Computed values

GaCd2CuS4 (I-42m) (-3.6% isotropic strain within the (100) plane) was studied in HSE06 hybrid DFT, where its theoretical min. direct gap equals 1.849 eV. TiZrBa2O6 (P4/mmm) (ε_[110] = +3%, uniaxial) was studied in DFT (PBEsol), where its mean ε_trans equals -0.657 %. HfWN2 (P-6m2) was studied in PET-OMat-S (machine-learned potential), where its incompressibility equals 307 GPa. ZrHfSrBaO6 (Pmmm) was studied in r2SCAN meta-GGA, where its volume per atom equals 14.4 Å3/atom. SrSnO2 (P4mm) was studied in rev-vdW-DF2, where its volume per atom equals 16.9 Å3/atom. Within r2SCAN meta-GGA, AgReO4 (I41/a) (+2.4% biaxial strain in the (100) plane) is found to have a theoretical min. direct gap of 2.407 eV. CrAgS2 (R3m) (-3% isotropic strain within the (0001) plane) was studied in DFT (PBEsol), where its cell length a equals 3.371 Å, its c lattice constant equals 20.48 Å, its density equals 5.537 g/cm³, its mean nearest-neighbour (NN) spacing equals 2.355 Å, its minimum first-shell distance around S equals 2.328 Å and its maximum first-shell bond length around sulfur equals 2.647 Å. When unstrained CrAgS2 (rhombohedral, R3m) is measured, a = 3.498, c = 20.537 Å (300 K, hexagonal setting, neutron powder diffraction). Within DFT (PBEsol), SnHfSr2S6 (C2/m) (at 1.5 GPa) is found to have a volume per atom of 23.2 Å3/atom. Ga4In2As5Sb (P3m1) (ε_[11-20] = +1%, uniaxial) was studied in DFT (PBEsol), where its theoretical VBM–CBM gap equals 0.00 eV. Within DFT (PBE), MnTe (P6_3/mmc) (+2% isotropic strain within the (11-20) plane) is found to have a mean Fermi speed of 3.361 10⁵ m/s and a largest on-site spin moment of 3.856 Bohr magnetons. As measured, MnTe (P63/mmc) has an ordered moment of 4.62 μB (for Mn, at 2 K, by neutron diffraction, on a single crystal). Within DFT-LDA, ScGaIn2N4 (Pm) is found to have an average electron effective mass of 0.16 mₑ. Sr2ZrTiO6 (I4/m) was studied in PW91, where its theoretical min. direct gap equals 2.759 eV. Al4VHgSe8 (F-43m) was studied in DFT (PBE), where its N(E) within ~0.4 eV of EF equals 0.228 states/eV per atom, its spin polarisation near the Fermi level equals 94.22 % and its largest on-site spin moment equals 3.058 Bohr magnetons. Within MACE-MPA-0 (machine-learned potential), SrK3 (Pm-3m) is found to have an isotropic aggregate VP of 2.284 km s⁻¹, an aggregate shear-wave velocity VS of 1.192 km s⁻¹ and a Debye temperature ΘD from the average sound velocity of 97.09 K. β-Y2Si2O7 (C2/m) (+1.5% isotropic strain within the (100) plane) was studied in DFT (PBEsol), where its volume per atom equals 13.2 Å3/atom. As measured, unstrained Y2Si2O7 (C2/m) has a volume of 12.92 Å³/atom (280 K, diffraction). Within DFT (PBE), a sheet of MoTe2 is found to have an average in-plane Young's modulus of the sheet of 78.79 N/m. Within HSE06@PBE, PbSi2N4 (I-42d) is found to have a theoretical min. direct gap of 2.107 eV. Within CHGNet 0.3.0 (machine-learned potential), chalcopyrite ZnGeAs2 (I-42d) is found to have a volume per atom of 23.8 Å3/atom. As measured, it has a volume of 22.40 Å³/atom (diffraction). Within PET-MAD-S 1.6 (machine-learned potential), Ge2BiGaTe5 (P3m1) (remark: doubtful: it includes the strain energy of another functional's geometry) is found to have a formation energy of -0.15 eV per atom. Within DFT (PBE), PbMgGe2N4 (Cm) (at 2.5 GPa) is found to have a cell length a of 9.169 Å, a b lattice parameter of 5.629 Å, a c lattice constant of 5.225 Å, a density of 6.419 g/cm³, a mean nearest-neighbour (NN) spacing of 1.934 Å and a minimum first-shell distance around Pb of 2.309 Å. LiCaSb (P4/nmm) was studied in GW (G₀W₀@PBE), where its theoretical min. direct gap equals 1.748 eV. Li2CoCl4 (Cmmm) (+1.5% uniaxial strain along [010], other dimensions held) was studied in DFT (PBE), where its net spin moment equals 0.43 Bohr magnetons per atom. Experiment gives unstrained Li2CoCl4 (Cmmm) a saturation moment per atom of 0.34 μB (powder, in a saturating field, 2.5 K, SQUID magnetisation at 70 kOe). Within r2SCAN meta-GGA, MoWSTe3 (Imm2) is found to have a theoretical VBM–CBM gap of 0.39 eV. Within PBE0@PBE, InBN2 (P-62m) is found to have a theoretical VBM–CBM gap of 2.81 eV.